PbSnPBi [R3m] by LAK → V/N 37.3 Å3/atom
BaFe2S4 [I4/m], -0.5% uniaxial deformation along [001] by AM05 → E_strain 0.271 meV/atom, uniaxial tensile stress (negative in compression) -0.891 GPa
BiGaN2 [R-3m] by DFT (PBEsol) → density of states N(E) averaged over approximately EF ± 0.2 eV 0.080 states/eV per atom
luzonite Ga3AlAs4, biaxial ε∥ = +1.2%, (001) plane by r2SCAN meta-GGA → V/N 23.2 Å3/atom
InGaS3 [P63/mmc] by DFT (PBEsol) → formation energy per atom -0.53 eV/atom
AuHg [P63/mmc] by r2SCAN meta-GGA → V/N 23.1 Å3/atom
Zr4GeSb7 [Pm], +1.6% biaxial strain in (001), no Poisson relaxation by r2SCAN meta-GGA → density of states N(E) averaged over approximately EF ± 0.4 eV 0.287 states/eV per atom, mean biaxial stress (tension positive) 3.329 GPa
K5AgS3 [P-62m], biaxial ε∥ = +1.5%, (0001) plane by DFT (PBEsol) → frequency of the lowest Γ-point optical mode (negative values denote imaginary frequencies) 45.05 cm-1
HfPtS2Te2, 2D form by RPBE (remark: doubtful) → ionization potential (IP) 4.58 eV
Au2S [Pn-3m], at a pressure of 3 GPa by DFT (PBEsol) → lattice parameter a 5.214 angstrom, density 9.980 g/cm3, volume change -3.393 %; vs experiment: Au2S (Pn-3m) at ambient pressure: a = 5.021 Å (diffraction); Au2S (cubic, Pn-3m) at ambient pressure: density = 11 g/cm³ (298 K)
Sc5AlN6 [C2/m], +0.75% uniaxial deformation along [100] by PET-OMAD-S+D3(BJ) (machine-learned potential) → V/N 10.5 Å3/atom
RbHgF3 [Pm-3m], +1% biaxial strain in the (001) plane by HSE06@PBE → calculated minimum direct band gap 4.861 eV
InNbC2 [P3m1], P3m1 order with 25% unlike pairs by DFT (PBE) → density of states N(E) averaged over approximately EF ± 0.4 eV 0.327 states/eV per atom
NaCl by PBE+D2 → mean electronic dielectric constant ε∞ 2.503, static refractive index n(0) averaged over directions 1.582, birefringence (ne − no) 0.000; vs experiment: electronic permittivity = 2.34, refractive index = 1.5 (293 K)
ZrWSn2Se4S4 [C2/m], +1.5% biaxial strain in (100), no Poisson relaxation by MS2 (remark: doubtful: the average over energy may be far from the value at the Fermi level itself, and can even change the other way) → density of states N(E) averaged over approximately EF ± 0.4 eV 0.424 states/eV per atom
AlVC2 [P3m1], biaxial ε∥ = +2%, (0001) plane by DFT (PBEsol) → lattice parameter a 3.465 angstrom, cell length c 8.273 angstrom, density 3.935 g/cm3, nearest-neighbor distance averaged over all atoms 1.995 angstrom, smallest first-neighbour distance of vanadium 1.967 angstrom, longest V bond length in the first coordination shell 2.028 angstrom
KW2O4 [Fd-3m], at a pressure of 3 GPa by DFT (PBEsol) → lattice parameter a 9.137 angstrom, density 8.197 g/cm3, nearest-neighbor distance averaged over all atoms 2.114 angstrom, ⟨d⟩ from the K site to its 4 NNs 2.411 angstrom
CaCd2P2 [P-3m1] by DFT (PBE) → electron effective mass 0.12 m_0
Hf6AlBSb [P-6] by r2SCAN meta-GGA → density of states N(E) averaged over approximately EF ± 0.2 eV 0.398 states/eV per atom
HfSiO4 [C2], with the lattice vectors of TiSiO4 by DFT (PBEsol) → nearest-neighbor distance averaged over all atoms 1.696 angstrom, ⟨d⟩ from the Hf site to its 4 NNs 1.925 angstrom
KLaHfTiO6 [F-43m] by LAK → V/N 13.0 Å3/atom
KLaNBr [R3m], biaxial ε∥ = +1.6%, (11-20) plane by PET-OMat-S+D3(BJ) (machine-learned potential) → V/N 25.4 Å3/atom
TaWSSe3 [P3m1], +0.75% biaxial strain in the (0001) plane by revPBE → calculated electronic band gap 0.00 eV
CuTlSe2 [I-42d], -2.25% biaxial strain in the (110) plane, other dimensions held by DFT-LDA → E_strain 12.14 meV/atom, mean biaxial stress (tension positive) -3.615 GPa
HfIr3Rh3As4 [Amm2], biaxial ε∥ = +1%, (100) plane by DFT (PBE) → lattice parameter a 3.689 angstrom, cell parameter along the b axis 7.387 angstrom, cell length c 12.94 angstrom, density 12.84 g/cm3, nearest-neighbor distance averaged over all atoms 2.490 angstrom, smallest first-neighbour distance of iridium 2.396 angstrom
ScCu2GaO4 [C2/m] by DFT (PBEsol) → density 5.372 g/cm3, nearest-neighbor distance averaged over all atoms 1.883 angstrom, lattice parameter a 11.53 angstrom, cell parameter along the b axis 3.095 angstrom, cell length c 5.366 angstrom, angle between the a and c axes of the conventional cell 99.16 deg
Ga5AlAs3Sb3 [P3m1] by MACE-MPA-0 (machine-learned potential) → frequency of the lowest Γ-point optical mode (negative values denote imaginary frequencies) 29.97 cm-1
HgZnSe2 [P3m1], -2% uniaxial deformation along [0001] by SevenNet-l3i5 (machine-learned potential) → frequency of the lowest Γ-point optical mode (negative values denote imaginary frequencies) 32.85 cm-1
CdO, 2D form, with the lattice vectors of SnO by DFT (PBEsol) (remark: without LO-TO splitting) → highest-frequency Γ mode without LO–TO splitting 394 cm-1
monoclinic LiYO2 [P21/c], +2.4% biaxial strain in (001), no Poisson relaxation by DFT (PBE) → E_strain 10.32 meV/atom, mean biaxial stress (tension positive) 5.332 GPa
TiWSi4 [Amm2], -3.6% uniaxial deformation along [001] by r2SCAN meta-GGA → lattice parameter a 3.896 angstrom, cell parameter along the b axis 3.389 angstrom, cell length c 12.43 angstrom, density 6.962 g/cm3, nearest-neighbor distance averaged over all atoms 2.549 angstrom, smallest first-neighbour distance of titanium 2.612 angstrom
Cd2SSe [P-4m2] by Stillinger-Weber (force field) → elastic constant C44 40.78 GPa, Poisson's ratio (Hill) 0.240, longitudinal sound velocity vl (polycrystalline) 4.447 km s⁻¹, vt (polycrystal) 2.600 km s⁻¹, Debye temperature from elastic wave velocities 288.9 K